Simulation summary

Crystal  Space group  Case  expt.  Theory  Cell volume per atom [A^3/atom]
zinc-blende aluminum arsenide  F-43m  -  volume 22.67 Å³/atom (diffraction)  r²SCAN  22.9
θ-TaN  P-6m2  +1% biaxial strain in the (0001) plane  unstrained TaN (P-6m2): volume 10.78 Å³/atom (diffraction)  r²SCAN  10.9
In4S3Se  P-6m2  -  -  r2SCAN+D3(BJ)  27.2
lithium zinc nitride (LiZnN)  P-43m  -  LiZnN (F-43m): volume 9.67 Å³/atom (diffraction)  PET-OMat-S (machine-learned potential)  10.3